| Formula | Symmetry | System | Method | Calculated smallest direct gap [eV] | experiment |
|---|---|---|---|---|---|
| zinc-blende BN | - | 8 GPa | WC | 8.940 | BN (hexagonal (layered), P63/mmc): smallest direct gap 6.42 eV (film, 300 K, photocurrent excitation spectroscopy) |
| CsBr2F | No. 123 | - | DFT-r2SCAN | 2.208 | - |
| antifluorite Li2S | Fm-3m | - | GW (G0W0@PBEsol) | 6.007 | - |
| zinc-blende ZnS | No. 216 | +2.4% equibiaxial strain in (001), other strain components zero | HSE06@PBE | 3.116 | unstrained ZnS (sphalerite, F-43m): band gap 3.6 eV |
| rhombohedral NbKO3 | - | (0001) biaxial strain, ε = -1.5% | GW (G0W0@PBE) | 4.123 | - |
| beta-SiC | - | -0.8% uniaxial deformation along [110] | optB88-vdW | 4.800 | unstrained SiC (cubic, F-43m): smallest direct gap 6.0 eV (300 K) |
| Al2InScN4 | No. 99 | constrained to the ScGaAl2N4 lattice | GW (G0W0@PBE) | 1.795 | - |
| calcite CaCO3 | - | (0001) biaxial strain, ε = -0.8% | PW91 | 4.959 | - |
| rock-salt CdS | No. 225 | - | GW (G0W0@PBE) | 2.867 | CdS (greenockite, P63mc): band gap 2.4 eV |
| Al2GaN3 | No. 139 | - | PBE0@PBE | 5.551 | Al2GaN3 (alloy, P63mc): band gap 4.87 eV (film, optical transmittance and reflectance) |
| marcasite-type OsP2 | No. 58 | - | WC | 1.113 | - |
| zinc-blende AlP | F-43m | at 3 GPa | GW (G0W0@PBE) | 4.491 | AlP (F-43m) at ambient pressure: smallest direct gap 3.6 eV (298 K) |
| LiBC | P63/mmc | +1% uniaxial strain along [1-100] | DFT-PBEsol | 1.345 | - |
| AlB2N2P | No. 119 | (001) biaxial strain, ε = -1.2% | DFT-r2SCAN | 1.454 | - |
| antifluorite Rb2Se | Fm-3m | - | HSE06@PBE | 3.065 | - |
| Al3P2As | No. 156 | - | GW (G0W0@PBEsol) | 3.209 | - |